First-principles data

## Ba1 Fe2 P2 (I4/mmm)
r²SCAN results
V/N: 17.9 Å^3/atom
lab value: volume = 18.35 Å³/atom (diffraction)